Computed values

With GGA-PBEsol, we obtain for Al3Ir [P63/mmc] a volume of 15.3 Å³/atom.

With WC, we obtain for cubic BaF2 [Fm-3m] (-2.4% uniaxial strain along [001]) a volume of 19.4 Å³/atom. In the lab, unstrained BaF2 (Fm-3m) shows a volume of 19.86 Å³/atom (diffraction).

Calculations on beta-AgLi [Pm-3m] with rSCAN yield a volume of 15.7 Å³/atom. As measured, it has a volume of 15.90 Å³/atom (diffraction).

With GFN1-xTB (tight binding), we obtain for beta-Sn [I41/amd] a volume of 22.2 Å³/atom. When it is measured, the volume is 27.05 Å³/atom (diffraction).

With SevenNet-0 (machine-learned potential), we obtain for HfV3CN3 [P4mm] a volume of 9.8 Å³/atom.

Calculations on AuScGe [P63mc] with AM05 yield a volume of 18.2 Å³/atom. In the lab, it shows a volume of 18.34 Å³/atom (diffraction).

Calculations on zinc-blende ZnS [F-43m] with WC yield a volume of 19.2 Å³/atom. In experiments on it, the volume is 20.51 Å³/atom (diffraction).

Calculations on B2 AgMg (at 5 GPa) with LDA yield a volume of 16.1 Å³/atom. Experiment gives AgMg (Pm-3m) at ambient pressure a volume of 16.85 Å³/atom (diffraction).

Calculations on Ca2TeSe [P4/mmm] with PET-OMAD-S (machine-learned potential) yield a volume of 28.3 Å³/atom.

With PBEsol+U, we obtain for TaRb3O8 [I-42m] a volume of 16.4 Å³/atom. Experimentally, it has a volume of 16.76 Å³/atom (diffraction).

With LDA, we obtain for HfCo2Si2 [I4/mmm] a volume of 12.7 Å³/atom.

With PET-OMat-S (machine-learned potential), we obtain for zinc-blende AlP [F-43m] (+0.5% biaxial strain in the (001) plane) a volume of 21.0 Å³/atom.

Calculations on MgCu2 [P6/mmm] with PBE+D3(BJ) yield a volume of 13.7 Å³/atom. Experimentally, MgCu2 (Fd-3m) has a volume of 14.42 Å³/atom (diffraction).

With optB86b-vdW, we obtain for 2H-SnS2 (+1% biaxial strain in the (0001) plane) a volume of 23.2 Å³/atom.

With PBE+D3, we obtain for MgCa3O4 [Pm-3m] a volume of 13.1 Å³/atom.

Calculations on antifluorite K2Se with GGA-PBEsol yield a volume of 36.6 Å³/atom. Measurements on it find a volume of 37.69 Å³/atom (diffraction).

With GGA-PBEsol, we obtain for TiP2 [P6/mmm] a volume of 14.1 Å³/atom.

With PET-OMat-S (machine-learned potential), we obtain for rock-salt HfC [Fm-3m] (-0.5% biaxial strain in the (110) plane) a volume of 12.4 Å³/atom.

Calculations on hexagonal Na3Sb [P63/mmc] with LDA yield a volume of 27.2 Å³/atom. In experiments on it, the volume is 29.48 Å³/atom (diffraction).

With r²SCAN, we obtain for Mo3Ta [Cmmm] a volume of 16.2 Å³/atom.

Calculations on Sc4SN3 [Pm-3m] with LDA yield a volume of 12.3 Å³/atom.

With PET-OMat-S (machine-learned potential), we obtain for RhCuAl2 [Fm-3m] a volume of 13.5 Å³/atom.

Calculations on rock-salt NaF [Fm-3m] (at 3 GPa) with r2SCAN+rVV10 yield a volume of 11.3 Å³/atom. In experiments on NaF (Fm-3m) at ambient pressure, the volume is 12.44 Å³/atom (303 K, diffraction).

Calculations on HgNaF2 [R-3m] with optB88-vdW yield a volume of 16.7 Å³/atom.